Formula  Symmetry  System  Functional  Remark  Cell volume per atom [Å3/atom]  measured
GeSe2  P63mc, hexagonal  -3% (0001) biaxial strain  optPBE-vdW  -  23  -
CaBi2SnO6 (calcium bismuth tin oxide)  R3, rhombohedral  uniaxial [11-20] strain of +1%  PBEsol  -  15  -
BiF5N2  Immm, orthorhombic  -  LDA  doubtful: it relaxed to a cell whose proportions differ from the given one's by over 8%  15  -
In2GaAlP4 (indium gallium aluminum phosphide)  Cm, monoclinic  -  GFN1-xTB (tight binding)  -  24  -
Pd4Te3Se5  P3m1  -  mBEEF  -  21  -
AuLa2LiO2Se2  P-4m2, tetragonal  +2.4% (001) biaxial strain  MACE-MPA-0 (machine-learned potential)  -  20  -
Sr2OsO6  P-3  -  LDA  -  12  -
BaPbI (barium lead iodide)  R-3m, rhombohedral  uniaxial [11-20] strain of +2%  rVV10  -  44  -
ordered In0.5Ga0.5Se  P3m1, trigonal  -  PET-MAD-S 1.6+D3(BJ) (machine-learned potential)  -  27  -
PdMn8  I4/mmm  -  vdW-DF2  -  12  -
Co2NbSi2 (cobalt niobium silicide)  I4/mmm, tetragonal  +0.8% (100) biaxial strain  SevenNet-l3i5 (machine-learned potential)  -  13  -
Al3Ga3P2Sb4  P3m1, trigonal  uniaxial [11-20] strain of -1.5%  PBEsol  -  26  -
Br4Cs4FrH  I4/m, tetragonal  uniaxial [100] strain of -1.5%  PET-MAD-S 1.6 (machine-learned potential)  -  46  -
CsMgAgTe2 (cesium magnesium silver telluride)  Cmme, orthorhombic  -  optPBE-vdW  -  37  -
intermetallic W4CuAl3  P3m1, trigonal  -  SevenNet-l3i5 (machine-learned potential)  -  16  -
Ca2FN  R-3m, rhombohedral  -  PBEsol  -  15  -
Ca2Sn3O8 (calcium tin oxide)  C2/m, monoclinic  -  r2SCAN  -  14  -
Na2SrSnBr6 (sodium strontium tin bromide)  R3, rhombohedral  -  LDA  -  31  -
Rh3Ni2  C2/m  -  HSE06  -  12  -
rhombohedral perovskite GaLaO3  -  -  r2SCAN  -  12  volume 11.91 Å³/atom (diffraction)
Ra2YBiO6 (radium yttrium bismuth oxide)  C2/m, monoclinic  -  PET-MAD-S 1.6 (machine-learned potential)  -  17  -
intermetallic HfPt2Ag  I4/mmm, tetragonal  -  AM05  -  16  -
CGe4Si  P3m1, trigonal  -  PBEsol  -  19  -
NiPtSb2 (nickel platinum antimonide)  P-3m1, trigonal  -  HISS  -  18  -